First-principles data

When unstrained Ag3Sb (Pmmn) is measured, the volume is 19.03 Å³/atom (diffraction). Within HSE, Ag3Sb (Pmmn) (+0.75% biaxial strain in the (010) plane) is found to have a mean atomic volume of 19.8 Å³/atom. La4Au3Zn (P4/mmm) (at 8 GPa) was studied in HSE, where its mean atomic volume equals 24.4 Å³/atom. Within DFT-LDA, NiMoGe (P-6m2, no. 187) is found to have a mean atomic volume of 13.0 Å³/atom. Within PET-OMat-S (machine-learned potential), Cu2Ta (P63/mmc, no. 194) is found to have a mean atomic volume of 14.2 Å³/atom. Experimentally, MgGeO3 (C2/c) has a volume of 10.88 Å³/atom (293 K, diffraction). Within r²SCAN, MgGeO3 (C2/m, no. 12) is found to have a mean atomic volume of 10.8 Å³/atom. Within r²SCAN, Nb5TaS6 (P-31m, no. 162) ((0001)-plane biaxial strain: +1%) is found to have a mean atomic volume of 15.7 Å³/atom. CuBa2O3 (Immm, no. 71) was studied in HSE, where its mean atomic volume equals 17.0 Å³/atom. LuBaO6I (P312, no. 149) ((0001)-plane biaxial strain: +1%) was studied in GGA-PBEsol, where its mean atomic volume equals 16.5 Å³/atom. Within PET-MAD-S 1.6 (machine-learned potential), GaAlZn4Ba2Ge2 (Amm2, no. 38) is found to have a mean atomic volume of 21.7 Å³/atom. In the lab, unstrained ZnTe (F-43m) shows a volume of 28.22 Å³/atom (diffraction). Within GGA-PBEsol, ZnTe (P6422, no. 181) ([1-100] axis strained uniaxially by -1.6%) is found to have a mean atomic volume of 24.9 Å³/atom. Cu2RhMg3 (P4/mmm, no. 123) was studied in GGA-PBEsol, where its mean atomic volume equals 14.9 Å³/atom. ZnRhHf4 (P4/mmm, no. 123) was studied in GAM, where its mean atomic volume equals 19.5 Å³/atom. ordered Mg0.25Zn0.75S (C2/m, no. 12) was studied in LC-ωPBE, where its mean atomic volume equals 16.1 Å³/atom. Within GGA-PBEsol, La4Ru4Si3Ge (I4mm) (at 0.5 GPa) is found to have a mean atomic volume of 20.8 Å³/atom. Within HSE, PtTiY (P4/nmm, no. 129) is found to have a mean atomic volume of 21.5 Å³/atom. Within r²SCAN, CaAuN (P42/mmc) is found to have a mean atomic volume of 17.6 Å³/atom.